compound; symmetry; method; remark; result; experimental value
CoNiAs₄; No. 10; r²SCAN; -; "G 87 GPa; Young's modulus E 213 GPa"; -
Hf2Zr3In3; Immm; r²SCAN; -; "G 46 GPa; Young's modulus E 121 GPa"; -
FeSiB; C2/m; r²SCAN; -; "site magnetic moment (max.) 1.08 μ_B; magnetic polarization J 0.00 T; absolute value of the spin polarization at EF 0.00 %; energy by which FM order is favored over the best competing order -43 meV per magnetic atom"; -
Ba5Hg; C2/m; r²SCAN; the magnetic order is undecided; magnetic moment 0.2 μB per atom; -
Ba₆Y₂In₄O₁₅; No. 13; HSE; -; calculated band gap Eg 3.5 eV; -
CsNbSBr₄; No. 5; r²SCAN+rVV10; -; "G 8 GPa; Young's modulus E 21 GPa"; -
Zn₂SiO₄; No. 122; r²SCAN; -; magnetic moment 0.0 μB per atom; -
(0 0 1) Na₂Mo₂O₇ surface; No. 64; r²SCAN; -; ionization energy 7.1 eV; -
CaCu₃Ti₄O₁₂; No. 204; r²SCAN+DMFT at 600 K, paramagnetic; -; "maximum instantaneous local moment along a single axis (DMFT) 0.92 μ_B; DMFT long-time local moment along one axis in the paramagnetic state, maximum over sites 0.81 μ_B"; -
Mg₃FeO₄; No. 140; r²SCAN+U; -; magnetic moment 0.0 μB per atom; -
Ga₂SnGeS₆; No. 43; a fit to the RPA's screening (on r²SCAN's bands); -; screening wavenumber 1.22 Å⁻¹; -
Sr₂MoO₅; No. 1; G0W0@r²SCAN (with r²SCAN's spin-orbit coupling added); -; "smallest direct bandgap in single-shot GW (G₀W₀) with spin–orbit effects 4.84 eV; calculated difference between the direct and fundamental band gaps (G0W0+SOC) 0.11 eV"; -
Sr₂BeO₃; No. 15; r²SCAN; -; volume 15 Å3/atom; -
LaAuSb2; P4/nmm; r²SCAN+rVV10; -; calculated band gap Eg 0.0 eV; band gap 0 eV (a metal, no gap)
(10-14) PbMgO₃ surface; No. 161; r²SCAN; may be polar; E_surf 1.4 J m-2; -
Th2CN; R-3m; the RPA on the volume (on r²SCAN's orbitals); -; RPA atomic volume 18.24 Å3/atom; -